Calculated properties

Formula & Symmetry & System & Theory & Remark & Result & lab value \\
\hline
tetragonal UPd2Sn2 & I4/mmm, #139 & - & LDA & - & density of states within about 0.4 eV of the Fermi energy 1.889 states/eV per atom; max. atomic spin moment m_s 2.351 μB & - \\
trigonal Pb3In2Zn2P4 & P-3m1, #164 & on the lattice of Pb3Ag2Zn2P4 & HSE06 & - & calculated band gap E_g 0.00 eV & - \\
monoclinic In3GaAl6As6Sb4 & C2, #5 & +2% uniaxial strain along [100], other dimensions held & r2SCAN & - & harmonic mean of the directional hole effective masses 0.163 m₀; strain-induced change in total energy 3.111 meV per atom; tension-positive uniaxial stress 1.835 GPa & - \\
monoclinic In5Ga3P4As4 & Cm, #8 & +1.5% biaxial strain in the (010) plane, other dimensions held & SevenNet-0 (machine-learned potential) & - & strain-induced change in total energy 4.443 meV per atom; average in-plane stress (tensile positive) 1.788 GPa & - \\
hexagonal Lu3Zn4Si2 & P-62m, #189 & - & HSE06 & - & lowest Γ-point phonon frequency excluding acoustic modes (imaginary reported as negative) 91.87 cm^-1 & - \\
Ba2CuPd3Zn4 & C222 & +1% uniaxial strain along [100] & HSE06 & - & density of states within about 0.2 eV of the Fermi energy 0.365 states/eV per atom; strain-induced change in total energy 0.264 meV per atom; tension-positive uniaxial stress 0.360 GPa & - \\
triclinic TiTeSe4O12 & P-1, #2 & - & r2SCAN & - & lattice parameter along the a axis 4.817 Å; cell parameter along the b axis 6.952 Å; lattice parameter c 8.622 Å; mass per unit volume 4.183 g/cc; mean nearest-neighbour (NN) spacing 1.747 Å & - \\
monoclinic SnGePb4 & Cm, #8 & - & PBEsol & - & V/N 36.4 Å3/atom & - \\
hexagonal Ga2AlN2Sb & P6_3mc, #186 & at 0.5 GPa & r2SCAN+D3(BJ) & - & lattice parameter along the a axis 3.140 Å; lattice parameter c 22.47 Å; mass per unit volume 5.474 g/cc; mean nearest-neighbour (NN) spacing 2.044 Å; shortest Ga–neighbor distance in the first coordination shell 1.932 Å; maximum first-shell bond length around gallium 1.943 Å & - \\
tetragonal LaPt5As & P4/mmm, #123 & - & PET-OMat-S (machine-learned potential) & - & V/N 18.3 Å3/atom & - \\
monoclinic C10H10O2S2 & C2/c, #15 & - & optB86b-vdW & - & calculated direct band gap 3.627 eV & - \\
hexagonal FeIr3 & P6_3/mmc, #194 & on the lattice of MoIr3 & r2SCAN & doubtful & density of states within about 0.2 eV of the Fermi energy 1.016 states/eV per atom & - \\
zinc-blende HfN & - & - & vdW-DF-cx & doubtful & average v_F 7.444 10⁵ m/s & - \\
double perovskite Ba2CaReO6 & I4/m, #87 & - & PET-OMat-S (machine-learned potential) & - & V/N 15.2 Å3/atom & volume = 14.56 Å³/atom (diffraction) \\
trigonal Hf2CN4 & P-3m1, #164 & +1% biaxial strain in the (0001) plane & PBEsol & - & harmonic mean of the directional hole effective masses 1.199 m₀; strain-induced change in total energy 2.259 meV per atom; average in-plane stress (tensile positive) 3.127 GPa & - \\
tetragonal Sn2CoN2 & I4/mmm, #139 & - & PBEsol & - & mass per unit volume 7.778 g/cc; mean nearest-neighbour (NN) spacing 1.995 Å; lattice parameter along the a axis 3.498 Å; lattice parameter c 11.32 Å; mean bond length between the Sn site and its 5 nearest neighbours 2.436 Å & - \\
Li2CuTaSe2S2 & Fmm2 & - & r2SCAN & doubtful & harmonic mean of the directional hole effective masses 1.523 m₀ & - \\
cubic Mo3Au & Pm-3n, #223 & - & PBEsol+SOC & - & density of states within about 0.2 eV of the Fermi energy 0.779 states/eV per atom & - \\
cubic ScMn2 & Fd-3m, #227 & - & PBEsol+SOC & - & density of states within about 0.2 eV of the Fermi energy 1.277 states/eV per atom; magnitude of the largest atomic orbital magnetic moment 0.005 μB & - \\
rhombohedral CdRhF6 & R-3, #148 & - & MS0 & - & magnetization M 0.12 Bohr magnetons per atom & - \\
orthorhombic Cs2K4I5Br & Amm2, #38 & +5.4% shear strain between [001] and [010] & PBEsol+D3(BJ) & - & average electron effective mass 0.36 m₀ & - \\
rhombohedral Ni5Sn & R32, #155 & spins ferromagnetic & HSE06 & doubtful & enthalpy of formation -0.13 eV atom⁻¹ & - \\
monoclinic ZnInGeAs3 & Cm, #8 & +3% biaxial strain in the (001) plane, other dimensions held & r2SCAN & - & density of states within about 0.2 eV of the Fermi energy 0.024 states/eV per atom; strain-induced change in total energy 19.07 meV per atom; average in-plane stress (tensile positive) 3.942 GPa & - \\
trigonal BAl2P2As & P3m1, #156 & - & PET-MAD-S 1.6 (machine-learned potential) & - & V/N 18.4 Å3/atom & - \\
orthorhombic Ag2GeSTe2 & Cmc2_1, #36 & - & PET-OMAD-S+D3(BJ) (machine-learned potential) & - & compression modulus 49 GPa & - \\
In4Te3 & Pnnm & -1.5% biaxial strain in the (100) plane & PET-OMat-S+D3(BJ) (machine-learned potential) & - & strain-induced change in total energy 2.931 meV per atom; average in-plane stress (tensile positive) -1.020 GPa & - \\
triclinic C7H11NO5 & P-1, #2 & +2% uniaxial strain along [010], other dimensions held & rVV10 & - & calculated direct band gap 2.723 eV & - \\
SrWF6 & Fm-3m & started as Fm-3m & vdW-DF-cx & without LO-TO splitting & highest optical phonon frequency at Γ 655 cm^-1 & - \\
tetragonal ErFeGa5 & P4/mmm, #123 & - & r2SCAN & - & density of states within about 0.2 eV of the Fermi energy 0.546 states/eV per atom; DOS spin polarization near E_F -57.32 %; max. atomic spin moment m_s 2.825 μB & - \\
orthorhombic NiSe2 & Pbca, #61 & - & HSE06 & doubtful: it includes the strain energy of another functional's geometry & energy relative to the pyrite phase -0.580 meV per atom & - \\
monoclinic Zn4Te2SSe & Cm, #8 & - & r2SCAN & - & V/N 24.8 Å3/atom & - \\
tetragonal RaCr2Bi2 & I4/mmm, #139 & - & TPSS & - & magnetization M 0.00 Bohr magnetons per atom & - \\